vdW-DF2 run on Cs2Li2ZrSe4 (C222) finished: volume = 34.3 Å³/atom
MS-PBEl run on platinum telluride PtTe3 (P4/mmm, no. 123) finished: volume = 25.3 Å³/atom
HSE12 run on Sc4C2SSe (P-6m2, no. 187) finished: volume = 15.7 Å³/atom
DFT (PBEsol) run on Ti2Co3Cu intermetallic (R-3m, no. 166) finished: volume = 12.1 Å³/atom
DFT (PBEsol) run on Li2ZnSiS4 (I-42m, no. 121) finished: volume = 18.8 Å³/atom
DFT-LDA run on MoWO4Cl4 (Pm, no. 6) finished: volume = 22.2 Å³/atom
OFR2 run on CsCl-type AuMg finished: volume = 17.1 Å³/atom; vs expt.: volume 17.48 Å³/atom (diffraction)
HSE06+D3(BJ) run on SnSe2 (P-4m2) finished: volume = 28.6 Å³/atom; vs expt.: SnSe2 (P-3m1): volume 25.74 Å³/atom (diffraction)